With DFT-HSE06, we obtain for Bi2O2Se (I4/mmm) (-0.75% uniaxial strain along [100]) a lattice constant c of 12.26 Å, a density of 9.581 g/cm³, a mean distance to the nearest neighbour of 2.496 Å, a shortest distance from Se to its first shell of neighbours of 3.279 Å, a longest distance from Se to its first shell of neighbours of 3.887 Å and a mean transverse strain of 0.231 %. As measured, unstrained Bi2O2Se (tetragonal layered, I4/mmm) has a = 3.88, c = 12.16 Å.
Calculations on TiAu2Al (P4/mmm, No. 123) with PBEsol+SOC yield a magnetic moment of 0.24 μB per atom.
Calculations on Ti4C3Pb (R-3m, No. 166) with DFT-r2SCAN yield a volume of 12.9 Å³ per atom.
Calculations on LuNi2 (Fd-3m, No. 227) (at the lattice parameters of ScNi2) with DFT-r2SCAN yield a mean distance to the nearest neighbour of 2.564 Å and a mean distance from the Lu site to its 16 nearest neighbours of 2.874 Å.
With DFT-PBEsol, we obtain for FeSe2 (C2/m, No. 12) a volume of 16.5 Å³ per atom. Experimentally, FeSe2 (Pnnm) has a volume of 16.61 Å³/atom (diffraction).
With PET-OMat-S (machine-learned potential), we obtain for Ti4GeN2 (Cmcm, No. 63) a shear modulus (Hill average) of 92.75 GPa, a Young's modulus (Hill average) of 238.6 GPa, a Poisson's ratio (Hill average) of 0.286, a longitudinal speed of sound in a polycrystal of 7.473 km/s, a transverse speed of sound in a polycrystal of 4.088 km/s and an elastic Debye temperature of 585.0 K.
With LAK, we obtain for Mg5HgS4Se2 (P3m1) (-3% biaxial strain in the (11-20) plane) an electron effective mass of 0.28 electron masses.
Calculations on Au3Ag4Cu2Sb3 (P3m1) with DFT-r2SCAN yield a volume of 19.2 Å³ per atom.
With DFT-HSE06, we obtain for Ag2Se3 (Immm) a formation energy of 0.11 eV per atom.
With DFT-r2SCAN, we obtain for ordered Al0.75Ga0.25PS3Se (P1, No. 1) ((001) plane strained biaxially by +0.5%) an electron effective mass of 0.86 electron masses.
With DFT-r2SCAN, we obtain for Na2FeC5N6H4O3 (Pnnm, No. 58) a lowest optical phonon at the zone centre (negative if imaginary) of 15.27 cm⁻¹.
With DFT-HSE06, we obtain for CsCl-type CaTe a lattice constant a of 3.917 Å, a density of 4.634 g/cm³, a mean distance to the nearest neighbour of 3.392 Å, a shortest distance from Te to its first shell of neighbours of 3.392 Å and a longest distance from Te to its first shell of neighbours of 3.392 Å. In experiments on CaTe (B1, Fm-3m), the density is 4.33 g/cm³.